Calculated properties

| Formula | Symmetry | System | Theory | Remark | Result | observed |
|---|---|---|---|---|---|---|
| AlAs | - | under uniaxial strain of +1.5% in the [001] direction | GFN1-xTB (tight binding) | without LO-TO splitting | highest-frequency Γ mode without LO–TO splitting 336 cm-1 | unstrained AlAs (zinc blende, F-43m): highest zone-centre phonon = 363 cm⁻¹ (Raman) |
| Hf2CN | P4/mmm | - | PET-OMAD-S (machine-learned potential) | - | volume 11.8 A^3/atom | - |
| rock-salt NbC | Fm-3m | +2.4% uniaxial strain along [110] | r2SCAN | - | volume 11.4 A^3/atom | unstrained NbC (Fm-3m): volume = 11.16 Å³/atom (diffraction) |
| antifluorite Li2S | - | under 3 GPa pressure | PBE+D2 | - | volume 14.5 A^3/atom | Li2S (Fm-3m) at ambient pressure: volume = 15.62 Å³/atom (diffraction) |
| alpha-BeO | - | under 6 GPa pressure | PBEsol | - | θD from elastic constants 1252 K | BeO (P63mc) at ambient pressure: Debye temperature = 1173 K (approximate) |
| B2 CuPd | No. 221 | - | LDA | - | volume 12.6 A^3/atom | volume = 13.34 Å³/atom (diffraction) |
| CsCl-type LaHg | Pm-3m | - | rSCAN | - | volume 29.9 A^3/atom | volume = 28.25 Å³/atom (diffraction) |
| δ′-NTi2 | - | - | revPBE | - | average DOS within approximately ±0.2 eV of the Fermi level 0.415 states/eV per atom | - |
| Al2NbRu | No. 119 | - | PET-OMat-S (machine-learned potential) | - | bulk modulus B 174 GPa | - |
| NbSi4W | No. 123 | - | PBEsol | - | electron-phonon resistivity at 300 K 15.8 uOhm cm | - |
| Hg | No. 191 | - | PBEsol | - | volume 24.3 A^3/atom | Hg (P21/c): volume = 45.13 Å³/atom (diffraction) |
| C4NbTaTi2 | No. 123 | - | PBEsol | - | bulk modulus B 302 GPa | - |
| alpha-Ti | - | under 3 GPa pressure | r2SCAN | - | volume 16.9 A^3/atom | Ti (P63/mmc) at ambient pressure: volume = 17.66 Å³/atom (diffraction) |
| GaHSiSr | No. 156 | - | PBEsol | - | volume 18.1 A^3/atom | volume = 19.00 Å³/atom (diffraction) |
| CaGeLi2O4 | No. 121 | - | PBE | - | volume 11.4 A^3/atom | volume = 10.89 Å³/atom (diffraction) |
| AlNbRu2 | No. 123 | - | BLYP | - | calculated bandgap energy 0.00 eV | - |